DFT results

| compound | symmetry | system | theory | remark | result | experiment |
|---|---|---|---|---|---|---|
| BiSrO₂Cl (100) surface | Cmcm, no. 63 | t_film = 11.4 Å | PBEsol | - | surface energy per unit area 0.93 J/m^2 | - |
| 4H-ZnS (10-10) surface | P6₃mc, no. 186 | t_film = 6.7 Å | PBE | - | surface energy per unit area 0.45 J/m^2 | - |
| ordered Mg₀.₇₅Zn₀.₂₅O | C2/m, no. 12 | - | HSE06@PBE | - | theoretical direct band gap 5.545 eV | - |
| delta1-MoN (11-20) surface | - | t_film = 4.3 Å | PBEsol | - | average nearest-neighbor distance ⟨d_NN⟩ 2.071 angstrom; z_max − z_min of the slab's atomic positions 2.680 angstrom; smallest interatomic separation 2.043 angstrom | - |
| xenotime-type LuAsO₄ | - | Ge replacing As, 1 of 8 replaced | r2SCAN | - | total magnetic moment per cell 1 μ_B; maximum local spin moment 0.161 μ_B | - |
| θ-CuGa2 | P4/mmm | Ni substituting for Cu, 1 in 8 | PBE | - | near-Fermi-level density of states (DOS, window half-width ≈ 0.4 eV) 0.254 states/eV per atom | - |
| Cd₆TeS₃Se₂ | Cm, no. 8 | neutral Se vacancy defect (site 1 of 2), 36 atoms/cell | r2SCAN | - | average nearest-neighbor outward relaxation at the defect site -0.316 angstrom; displacement d_max of the most displaced host atom 0.690 angstrom | - |
| CaMg3H8 | Immm | Au substituting for Mg (site 1 of 2), 1 in 6 | PBE | - | theoretical widest gap in the density of states around E_F 0.517 eV; theoretical E_LUMO − E_HOMO 0.000 eV | - |
| TiCr₂S₄ (001) surface | C2/m, no. 12 | t_film = 15.8 Å | PBEsol | - | magnetic moment per atom 0.54 μB per atom | - |
| GaInO₃ (0001) surface | R-3, no. 148 | t_film = 18.8 Å | PBE0@PBE | - | conduction band minimum below the vacuum level 3.84 eV | - |
| AlCrMo (110) surface | I4mm, no. 107 | t_film = 8.8 Å | PBE | doubtful | electron work function 4.78 eV | - |
| hexagonal MoTe₂ | - | sheet, 1L nanosheet | LDA (VWN) | - | m_e* 0.53 mₑ | - |
| Ge | P4₃2₁2, no. 96 | - | PBEsol | doubtful | static dielectric constant κ 35.6 | Ge (Fd-3m): static permittivity 16 (roughly, at room temperature) |
| MgO | Fm-3m, no. 225 | Au replacing Mg, with 6.25% gold | LDA | - | total magnetic moment per cell 1 μ_B; maximum local spin moment 0.459 μ_B | - |
| ordered Sn₀.₅Ge₀.₅S₀.₅Se₀.₅ | R3m, no. 160 | neutral Se-on-Sn antisite defect, relative to the pure elements, supercell of 28 atoms | PET-MAD-S 1.6 (machine-learned potential) | doubtful: it relaxed to a cell whose proportions differ from the given one's by over 8% | defect formation enthalpy ΔH_f 0.93 eV | - |
| ZnSn₂O₃ (100) surface | C2/m, no. 12 | t_film = 4.4 Å | r2SCAN | - | surface energy per unit area 0.63 J/m^2 | - |